NbZr2HfO8 [P-4m2] by DFT (PBE) => volume 11.3 Å³ per atom
PtCrS4 [P2/m], -1.5% [001] uniaxial strain by rev-vdW-DF2 => volume 17.4 Å³ per atom
CoMoB [Pnma], -1% biaxial strain parallel to (010) by PET-MAD-S 1.6 (machine-learned potential) => volume 9.9 Å³ per atom; vs lab value: unstrained CoMoB (Pnma): volume = 10.39 Å³/atom (diffraction)
Os3LuB2 [P6/mmm], +1.6% biaxial strain parallel to (10-10) by DFT (PBEsol) => volume 13.2 Å³ per atom; vs lab value: unstrained Os3LuB2 (P6/mmm): volume = 13.16 Å³/atom (diffraction)
CrTa4C5 [R-3m], -1% biaxial strain parallel to (10-10) by DFT (PBEsol) => volume 10.4 Å³ per atom
CdMgSSe [P3m1], +1.2% biaxial strain parallel to (10-10) by vdW-DF-cx => volume 26.5 Å³ per atom
CdHgI4 [C2/m] by DFT (LDA) => volume 33.5 Å³ per atom
Be3AlPBi2 [P-6m2], 8 GPa by SevenNet-0 (machine-learned potential) => volume 18.2 Å³ per atom
HfSiC2 [P3m1], -1% [0001] uniaxial strain by DFT (r2SCAN) => volume 13.0 Å³ per atom
tin [P6_3/mmc] by DFT (PBEsol) => volume 34.8 Å³ per atom; vs lab value: Sn (I41/amd): volume = 27.06 Å³/atom (298 K, diffraction)
PbGe3SSe3 [R3m] by SevenNet-0 (machine-learned potential) (remark: doubtful: it relaxed to a cell whose proportions differ from the given one's by over 8%) => volume 25.9 Å³ per atom
Ca4Te3Se [Pm-3m] by DFT (PBEsol) => volume 29.8 Å³ per atom